{"compound": "VHf", "space_group": "Pm-3m", "method": "CHGNet 0.3.0 (machine-learned potential)", "remark": "not the ground state", "longitudinal speed of sound in a polycrystal [km/s]": 4.196, "transverse speed of sound in a polycrystal [km/s]": 1.344, "elastic Debye temperature [K]": 174.3}
{"compound": "Fe3Co3Pd2Ni4", "space_group": "Cm, monoclinic", "system": "+2.4% uniaxial deformation along [100]", "method": "SevenNet-l3i5 (machine-learned potential)", "volume [Å³ per atom]": 11.7}
{"compound": "magnesium hafnate (MgHfO3)", "space_group": "Pm-3m, cubic", "method": "CHGNet 0.3.0 (machine-learned potential)", "lowest optical phonon at the zone centre (negative if imaginary) [cm⁻¹]": -264.3}
{"compound": "L11 CoPt", "method": "EAM (force field)", "volume [Å³ per atom]": 12.9, "measured": "CoPt (P4/mmm): volume = 13.34 Å³/atom (diffraction)"}
{"compound": "high quartz (silicon dioxide)", "system": "+0.5% uniaxial deformation along [11-20]", "method": "AM05", "calculated band gap [eV]": 5.78, "measured": "unstrained SiO2 (amorphous): band gap = 9.3 eV (photoconductivity)"}
{"compound": "NbW3CN3", "space_group": "Cm, monoclinic", "system": "+3% (001) biaxial strain", "method": "PBE", "volume [Å³ per atom]": 11.0}
{"compound": "CdScAlO4", "space_group": "R3m, rhombohedral", "method": "MACE-MPA-0+D3(BJ) (machine-learned potential)", "formation energy [eV per atom]": -2.52}
{"compound": "rubidium manganese bromide (RbMnBr3)", "space_group": "P63/mmc, hexagonal", "system": "AFM stacking of FM (0001) layers", "method": "PBE", "calculated smallest direct gap [eV]": 2.093}
{"compound": "WMoN2", "space_group": "P-6m2, hexagonal", "method": "PBEsol", "lattice constant a [Å]": 2.829, "lattice constant c [Å]": 11.41, "density [g/cm³]": 12.93, "mean distance to the nearest neighbour [Å]": 2.160, "shortest distance from N to its first shell of neighbours [Å]": 2.157, "longest distance from N to its first shell of neighbours [Å]": 2.179}
{"compound": "AlVO3", "space_group": "Pm-3m, cubic", "method": "PBEsol", "density of states within about 0.2 eV of the Fermi level [states/eV per atom]": 0.554, "spin polarisation near the Fermi level [%]": 100, "shear modulus (Hill average) [GPa]": 112.8, "Young's modulus (Hill average) [GPa]": 286.6, "elastic constant C11 [GPa]": 407.4, "elastic constant C12 [GPa]": 108.5}
{"compound": "sodium bismuth sulfide (NaBiS2)", "space_group": "R-3m, rhombohedral", "system": "-1.5% (0001) biaxial strain", "method": "PBE+D3(BJ)", "calculated band gap [eV]": 1.55, "measured": "NaBiS2 (alloy, Fm-3m): band gap = 1.4 eV (nanostructure, optical absorption)"}
{"compound": "In5Sb4Bi", "space_group": "Imm2, orthorhombic", "system": "+1.5% (001) biaxial strain", "method": "PET-OMat-S (machine-learned potential)", "energy relative to the unstrained cell [meV/atom]": 1.904, "mean in-plane stress, positive in tension [GPa]": 0.579}